* Ba₄Pt₂AuZn [P6̄m2], under biaxial strain of +2.4% in the (112̄0) plane: hybrid DFT (HSE06) average DOS within approximately ±0.2 eV of the Fermi level 0.566 states/eV per atom
* La2Ru3CoIn4 [P-4m2]: DFT (r2SCAN) enthalpy of formation -0.05 eV/atom
* Ba₂Pd₆GaAs [R3̄m], -1.5% strain applied along the [0001] axis: DFT (r2SCAN) (remark: doubtful: the average over energy may be far from the value at the Fermi level itself, and can even change the other way) average DOS within approximately ±0.2 eV of the Fermi level 0.279 states/eV per atom
* Mg₃Cu₄Ga [I4/mmm]: DFT (LDA) enthalpy of formation -0.08 eV/atom
* Cd2HgZnSeTe3 [Pmm2]: PET-OMat-S (machine-learned potential) Voigt–Reuss–Hill shear modulus 14.99 GPa, Young's modulus E in the Hill approximation 39.79 GPa, Poisson's ratio (Voigt–Reuss–Hill average) 0.327, polycrystalline longitudinal sound velocity 3.127 km/s, polycrystalline shear wave velocity 1.585 km/s, Θ_D (elastic) 164.7 K
* CHN [I4mm], at 2 GPa: HSE06+D3 average volume per atom 11.4 A^3/atom
* Cu4Si2SeSTe4 [Cm]: DFT-PBEsol enthalpy of formation -0.11 eV/atom
* Ba₂CdIn₇ [P4̄m2]: PET-OMat-S (machine-learned potential) average volume per atom 31.0 A^3/atom
* AgGaClBr₃ [P1]: DFT-PBEsol wavenumber of the lowest-lying optical phonon at the Brillouin zone centre (negative if imaginary) 25.76 cm-1, mean electronic dielectric constant ε_∞ 3.451, directionally averaged long-wavelength refractive index 1.858
* AlB₄NP₄ [R3m]: HISS average volume per atom 11.8 A^3/atom
* ZrCo2Al [Pm-3m]: hybrid DFT (HSE06) average DOS within approximately ±0.4 eV of the Fermi level 0.387 states/eV per atom, spin polarization around the Fermi energy 5.82 %, largest local spin magnetic moment μ_spin 1.331 μB
* ordered PbSe₀.₅S₀.₅ [P4/mmm]: TPSS calculated minimum direct energy gap 0.325 eV; vs measured: PbSe0.5S0.5 (alloy, Fm-3m): band gap = 0.33 eV (300 K)
* ZrScFe₇ [Cm]: DFT (r2SCAN) net magnetic moment μ 1.73 μB per atom
* ScNaV₂O₇ [C2]: DFT (r2SCAN) enthalpy of formation -2.89 eV/atom
* HfCu₄Cd [F4̄3m]: MACE-MPA-0 (machine-learned potential) enthalpy of formation -0.12 eV/atom
* ZrSe₃ [P2₁/m], under biaxial strain of +2% in the (001) plane: r²SCAN+D3(BJ) a 5.534 Å, unit-cell parameter b 3.834 Å, c 9.374 Å, ρ_calc 5.527 g/cm^3, mean NN distance 2.543 Å, min. Zr–1NN distance 2.742 Å; vs measured: ZrSe3 (monoclinic quasi-1D ZrSe3, P21/m): a = 5.415, b = 3.753 Å (300 K, powder XRD, on the paper's own axes)
* Li₇Nb₁₂O₂₄ [P1̄]: DFT-PBEsol a 5.057 Å, unit-cell parameter b 8.771 Å, c 10.83 Å, ρ_calc 5.547 g/cm^3, mean NN distance 2.082 Å
* Hg₂Zn₃STe₄ [R3m]: PET-MAD-S 1.6 (machine-learned potential) (remark: without LO-TO splitting) highest-frequency Γ mode without LO–TO splitting 298 cm-1
* Ga3AlSe3S [P3m1], at 4.5 GPa: HSE06+D3(BJ) E_onset (α = 10 μm⁻¹) 3.599 eV, R(589 nm) 23.06 %, real refractive index (589 nm) 2.847, extinction coefficient κ (λ = 589 nm) 0.000, real refractive index (193 nm) 2.563, extinction coefficient κ (λ = 193 nm) 2.478
* YTi2Co3 [P4/mmm]: DFT-PBEsol (remark: doubtful) average DOS within approximately ±0.2 eV of the Fermi level 0.938 states/eV per atom
* Sr₄Mg₄Ga₃Sn [Pm]: DFT-PBEsol enthalpy of formation -0.39 eV/atom
* K₂TaNbO₆ [Fm3̄m]: DFT-PBEsol (remark: without LO-TO splitting) highest-frequency Γ mode without LO–TO splitting 899 cm-1
* YBrClI [P1̄], +1% strain applied along the [010] axis: HSE06+D3(BJ) calculated minimum direct energy gap 3.675 eV, hole effective mass (harmonic mean over directions) 3.583 m_e
* CsRbNiF₅ [Imm2]: DFT (r2SCAN) largest local spin magnetic moment μ_spin 0.820 μB
* Nb₂WCo₅Ni₄ [Pmm2]: DFT-PBEsol average DOS within approximately ±0.4 eV of the Fermi level 0.648 states/eV per atom, spin polarization around the Fermi energy -2.80 %
* CoPt₂Cu₂ [P3̄m1], +1.2% strain applied along the [0001] axis: DFT (r2SCAN) net magnetic moment μ 0.47 μB per atom
* gamma-MoC: BEEF-vdW average DOS within approximately ±0.2 eV of the Fermi level 0.219 states/eV per atom, mean Fermi speed 5.486 10⁵ m/s
* BaMgAu₂Zn [F222], F222 ordering: optB88-vdW (remark: doubtful: it includes the strain energy of another functional's geometry) energy relative to the ordered I4̄m2 structure 7.448 meV/atom
* Mg₅Cu₃ [Cmmm]: DFT (LDA) (remark: doubtful: it includes the strain energy of another functional's geometry) enthalpy of formation 0.03 eV/atom
* Ni₂Al [I4/mcm]: PBEsol+DMFT maximum long-time d-shell magnetic moment in the paramagnetic phase 0.098 μB, largest instantaneous d-electron local moment 0.970 μB, quasiparticle mass enhancement 1/Z 1.440
* FrMnP [P4/nmm]: hybrid DFT (HSE06) net magnetic moment μ 0.00 μB per atom
* ordered Cd₀.₆Zn₀.₄S [I4̄m2]: DFT (r2SCAN) median optical transition energy 6.416 eV